Simulation summary

CuAl2-type AgIn₂, Na-on-In substitution (NaIn), 1 in 16 / DFT (r2SCAN) (remark: doubtful: the k-mesh, or the interpolation on it, may be too coarse) / lattice constant a 6.875 Å / unit-cell edge length c 5.721 Å
Hf5 N6 Ti1 [P6̄m2], Sn-on-Ti substitution (SnTi), 1 in 4 / DFT (r2SCAN) / lattice constant a 3.123 Å / unit-cell edge length c 16.23 Å / average bond length at the dopant site (6 nearest neighbors) 2.255 Å / change in average atomic volume 1.213 %
delafossite PtCoO₂ / DFT (r2SCAN) / lattice constant a 2.822 Å / unit-cell edge length c 17.79 Å; vs expt.: a = 2.823, c = 17.808 Å (delafossite, hexagonal setting, powder XRD)
YSi₂ (yttrium disilicide) [P6/mmm] / DFT (r2SCAN) / lattice constant a 4.073 Å / unit-cell edge length c 3.994 Å / volumetric mass density 4.199 g/cc / mean NN distance 2.596 Å / shortest interatomic distance 2.351 Å; vs expt.: a = 3.85, c = 4.14 Å (diffraction), density 4.265 g/cm³ (hexagonal, X-ray)
A15 Cr₃Ir, Ta-on-Cr substitution (TaCr), 1 in 24 / DFT (r2SCAN) / lattice constant a 4.638 Å / average bond length at the dopant site (14 nearest neighbors) 2.741 Å / change in average atomic volume 1.732 %
Pt1 Rh1 V6 [Pm3̄], Ir-on-Rh substitution (Ir(Rh)), 1 in 4 / DFT (r2SCAN) / lattice constant a 4.766 Å / average bond length at the dopant site (12 nearest neighbors) 2.657 Å / change in average atomic volume 0.066 %
Cu1 Ga1 Mg4 [I422], Cd-on-Mg substitution (CdMg), 1 in 16 / DFT (r2SCAN) / lattice constant a 6.656 Å / unit-cell edge length c 5.095 Å / average bond length at the dopant site (15 nearest neighbors) 3.189 Å / change in average atomic volume -0.321 %
As1 Nb3 Te3 [P6₃/m] / DFT (r2SCAN) / lattice constant a 10.49 Å / unit-cell edge length c 3.584 Å